Experiment gives unstrained SiS2 (I-42d) a volume of 21.34 Å³/atom (diffraction). Within PBE+D3(BJ), tetragonal SiS2 [I-42d, no. 122] (biaxial ε_∥ = -1.5%, (001) plane) is found to have an average volume per atom of 21 A^3/atom.
Within SevenNet-l3i5 (machine-learned potential), Sn2ZrPbO6 [P4/mmm, no. 123] is found to have an average volume per atom of 15 A^3/atom.
Ta4VCN4 [Cm, no. 8] (+3% uniaxial deformation along [001], cell otherwise fixed) was studied in DFT (r2SCAN), where its D(E) averaged from about 0.2 eV below to about 0.2 eV above E_F equals 0.387 states/eV per atom, its ΔE vs. the undeformed cell equals 16.15 meV per atom and its uniaxial stress σ (positive in tension) equals 16.09 GPa.
CoRh2Ni3Al6 [Pmm2, no. 25] was studied in AM05, where its calculated bandgap equals 0.0 eV.
Measurements on Li2SO4 (P21/c) find c = 8.239 Å (diffraction, on the paper's own axes). Within DFT (r2SCAN), monoclinic Li2SO4 (under uniaxial strain of -2.25% in the [010] direction) (remark: doubtful) is found to have a unit-cell parameter c of 8.280 Å and a mean transverse normal strain of 0.769 %.
AuSbS2 [P3m1, no. 156] was studied in DFT (PBEsol), where its average volume per atom equals 25 A^3/atom.
Within DFT (PBEsol), Cs2CuInBr6 [P4/mmm, no. 123] is found to have an average volume per atom of 31 A^3/atom.
Cd2Hg2STe3 [Pm, no. 6] (biaxial ε_∥ = -1.2%, (100) plane) was studied in PBE+D3(BJ), where its average volume per atom equals 32 A^3/atom.
When unstrained Sr3Co2O5Cl2 (I4/mmm) is measured, a = 3.914, c = 24.01 Å (diffraction). Sr3Co2O5Cl2 [I4/mmm, no. 139] (biaxial ε_∥ = -2%, (001) plane) was studied in DFT (PBEsol), where its unit cell dimension a equals 3.725 Å, its unit-cell parameter c equals 24.97 Å, its density ρ equals 5.096 g/cm³, its mean nearest-neighbour distance equals 2.213 Å, its smallest first-neighbour distance of cobalt equals 1.848 Å and its longest Co bond length in the first coordination shell equals 1.882 Å.
When Co2MnGa (Fm-3m) is measured, the ordered moment is 3 μB (L21, for Mn). Heusler Co2MnGa was studied in DFT (r2SCAN), where its elastic constant C12 equals 151.5 GPa, its elastic constant C44 equals 157.6 GPa, its largest local magnetic moment (spin contribution) equals 2.949 μB, its Voigt-Reuss-Hill Poisson ratio ν_VRH equals 0.270, its speed of sound (longitudinal, polycrystalline) equals 6.045 km s⁻¹ and its polycrystalline shear wave velocity equals 3.395 km s⁻¹.
In4As3Sb [Cm] was studied in MACE-MPA-0 (machine-learned potential), where its average volume per atom equals 31 A^3/atom.
TiV2NbSi8 [Pmm2, no. 25] (biaxial ε_∥ = +2%, (001) plane) was studied in PET-OMat-S (machine-learned potential), where its ΔE vs. the undeformed cell equals 10.52 meV per atom and its avg. in-plane stress (+ = tension) equals 5.894 GPa.
Within DFT (r2SCAN), FePt2Ni [P4/mmm, no. 123] is found to have a magnetization M of 1.3 μB/atom.
SnTi3N4Cl4 [Cmm2, no. 35] was studied in PBE+D3(BJ), where its ΔE_f equals -1.2 eV/atom.
When Ga2S3 (Cc) is measured, the volume is 21.34 Å³/atom (294 K, diffraction). Ga2S3 [R-3c] was studied in MACE-MPA-0 (machine-learned potential), where its average volume per atom equals 19 A^3/atom.
Within B3LYP, RbOH [P21/m] is found to have a calculated E_g (direct) of 4.933 eV.
Within DFT (PBEsol), Sc2Cd3SnO8 [Cm] (+2% uniaxial strain along [001]) is found to have an average volume per atom of 14 A^3/atom.
Within DFT (PBE), WMoN2 [Pmm2] (+2% biaxial strain in the (001) plane) is found to have a unit cell dimension a of 2.927 Å, a b of 2.935 Å, a unit-cell parameter c of 4.914 Å, a density ρ of 12.11 g/cm³, a mean nearest-neighbour distance of 2.195 Å and a smallest first-neighbour distance of nitrogen of 2.163 Å.
Within DFT (r2SCAN), Y2GeSiO7 [C2/m, no. 12] (under uniaxial strain of -3% in the [100] direction) is found to have a conduction-band effective mass of 0.50 m0.
Si3Ge3N8 [R3, no. 146] was studied in DFT (r2SCAN), where its conduction-band effective mass equals 0.36 m0.
MgZn3O4 [Cc, no. 9] (under biaxial strain of -3% in the (001) plane, other dimensions fixed) was studied in DFT (PBEsol), where its conduction-band effective mass equals 0.22 m0.
Within DFT (r2SCAN), B2NP [P-6m2, no. 187] (remark: doubtful: it includes the strain energy of another functional's geometry) is found to have a ΔE_f of 0.1 eV/atom.
Hf2Si2SO7 [Cm, no. 8] was studied in SCAN, where its average volume per atom equals 12 A^3/atom.
Within DFT (r2SCAN), Li4AlGa3O8 [P1, no. 1] (biaxial ε_∥ = +1.2%, (001) plane) is found to have an average volume per atom of 11 A^3/atom.